Al2TeSe (space group Ima2) by PET-MAD-S 1.6 (machine-learned potential) (remark: doubtful: it relaxed to a cell whose proportions differ from the given one's by over 8%) -> atomic volume 26.9 Å³/atom
triclinic C10H10FeN4O10 (space group No. 2), at 4.5 GPa by r²SCAN+rVV10 -> unit-cell parameter a 4.483 Å, b lattice parameter 6.047 Å, length of lattice vector c 11.83 Å, ρ_calc 2.337 g/cm³, ⟨dNN⟩ 1.173 Å, shortest bond length from N to its first coordination sphere 1.032 Å; vs experimental value: C10H10FeN4O10 (P-1): a = 4.929, b = 6.426, c = 12.281 Å (single crystal, 298 K, single-crystal X-ray diffraction, on the paper's own axes)